Simulation summary

formula; symmetry; case; lab value; method; computed E_g [eV]
AgAlS2 (silver aluminum sulfide); Ama2, #40; -; AgAlS2 (I-42d): band gap 3.19 eV (the energy of the direct band-edge exciton, at 300 K, by thermoreflectance spectroscopy, on a single crystal); DFT-HSE06; 1.24
W2Ru5Al; Amm2, #38; lattice parameters set to W2Ru5Co values; -; DFT-HSE06; 0.00
Ba2LaTaO6; P21/c, #14; -1.2% (010) biaxial strain; -; DFT-r2SCAN; 4.12
Zr3Pt2NiGe3; P3m1, #156; +1% biaxial strain in (11-20), no Poisson relaxation; -; r2SCAN-L; 0.83